La4Al3PtGe4 (C2) by DFT-r2SCAN => density 6.574 g/cc, mean nearest-neighbour (NN) spacing 2.736 Å, lattice parameter along the a axis 6.165 Å, b-axis lattice constant 14.91 Å, lattice constant c 6.165 Å, β (conventional cell) 90.59 degrees
NiSnGe (F-43m) by HISS => atomic volume 17 Å3/atom
Al6P5As (P-4m2) by PET-MAD-S 1.6 (machine-learned potential) => enthalpy of formation -0.7 eV atom⁻¹
Ta2WCu (Fm-3m) by DFT-r2SCAN => computed VBM–CBM gap 0.0 eV
Cs3RbSb2F10 (Amm2) by GW (G0W0@r2SCAN) => computed VBM–CBM gap 7.8 eV
cubic CsK2Sb by DFT-r2SCAN => bulk modulus K 15 GPa
Sn4CdSTe4 (R3m) by DFT (LDA) => atomic volume 28 Å3/atom
CsScTe2 (Ama2) by DFT-PBEsol => enthalpy of formation -1.1 eV atom⁻¹
Ba3Au2Cd2As4 (P-3m1) by DFT-PBEsol => enthalpy of formation -0.8 eV atom⁻¹
ZrNb4 (C2/m), on the lattice of TiNb4 by DFT-r2SCAN => mean nearest-neighbour (NN) spacing 2.807 Å, Zr-site bond length averaged over the 14 nearest neighbours 3.052 Å
PtPO2F6 (Cmmm) by PBEsol+SOC => maximum local spin moment 0.355 μ_B, highest atom-resolved orbital moment m_L in absolute value 0.357 μ_B
BaPd (P63/mmc) by DFT-HSE06 => computed VBM–CBM gap 0.0 eV
NaSnBr3 (Cmc21) by rVV10 => lowest Γ-point phonon frequency excluding acoustic modes (imaginary reported as negative) 28.42 cm⁻¹
ordered Mg0.5Zn0.5Te (P-4m2), +1% biaxial strain in the (100) plane by DFT-r2SCAN => atomic volume 32 Å3/atom
InBiS3 (C2/m) by r2SCAN+D4 (remark: doubtful: it includes the strain energy of another functional's geometry) => enthalpy of formation -0.6 eV atom⁻¹
TlNaTeBr4Cl2 (C2) by DFT-HSE06 (remark: without LO-TO splitting) => highest-frequency Γ mode without LO–TO splitting 249 cm⁻¹
KLuO2 (R3m) by DFT-PBEsol => computed VBM–CBM gap 3.6 eV
HfFeIrZn (F-43m) by DFT (LDA) => bulk modulus K 217 GPa
Y2O (Fddd) by DFT-PBEsol => atomic volume 19 Å3/atom
orthorhombic BaSi2 (Pnma), -1.6% biaxial strain in the (010) plane by SG4 => atomic volume 27 Å3/atom [experiment: unstrained BaSi2 (Pnma): volume = 29.03 Å³/atom (diffraction)]
TiNb5In2 (I4/mmm) by DFT-r2SCAN => lowest Γ-point phonon frequency excluding acoustic modes (imaginary reported as negative) 74.23 cm⁻¹
MgCd3S3Se (P3m1), at 1 GPa by DFT-PBEsol => lowest Γ-point phonon frequency excluding acoustic modes (imaginary reported as negative) 31.49 cm⁻¹
Nb4AuGaC2 (P-6m2) by DFT-PBEsol => atomic volume 14 Å3/atom
TiSTe (P-3m1) by DFT-HSE06 => average DOS within approximately ±0.2 eV of the Fermi level 0.362 states/eV per atom
SiS2 (P3221), at 1.5 GPa by DFT (LDA) => static dielectric constant κ 10
ScY2AlN4 (P2/m) by DFT-PBEsol => modulus of rigidity (Hill average) 117.6 GPa, isotropic Young's modulus in the Voigt–Reuss–Hill (VRH) scheme 292.1 GPa, Poisson's ratio (Voigt–Reuss–Hill average) 0.242, speed of sound (longitudinal, polycrystalline) 8.111 km s⁻¹, isotropic aggregate V_S 4.730 km s⁻¹
defect chalcopyrite CdIn2Te4, at 4 GPa by PET-MAD-S 1.6 (machine-learned potential) => mean κ_lat (T = 300 K) 2.529 W m-1 K-1, κ_lat ⊥ c at 300 K 2.607 W m-1 K-1, lattice thermal conductivity κ_L along c at 300 K 2.375 W m-1 K-1, directionally averaged lattice thermal conductivity at 300 K without isotope scattering 2.557 W m-1 K-1 [experiment: CdIn2Te4 (I-4) at ambient pressure: thermal conductivity = 1.2 W/(m K) (300 K)]
Ni2CuGa (P4/mmm) by DFT-HSE06 => average DOS within approximately ±0.2 eV of the Fermi level 0.187 states/eV per atom, modulus of rigidity (Hill average) 79.49 GPa, isotropic Young's modulus in the Voigt–Reuss–Hill (VRH) scheme 206.8 GPa, second-order elastic constant C11 266.6 GPa, second-order elastic constant C12 96.96 GPa, second-order elastic constant C13 150.8 GPa
Ti5Ir (Cmmm) by DFT-PBEsol => bulk modulus K 147 GPa
In2Sc3N5 (C2/m), on the lattice of Y2Sc3N5 by DFT-HSE06 => lowest Γ-point phonon frequency excluding acoustic modes (imaginary reported as negative) 111.9 cm⁻¹
Na2PbHgCl6 (R3), +1.5% uniaxial strain along [1-100] by DFT-HSE06 => computed lowest direct bandgap 3.760 eV
Cd2SSe (P3m1) by PET-MAD-S 1.6 (machine-learned potential) => relative energy vs. the P-4m2 polymorph -0.19 meV/atom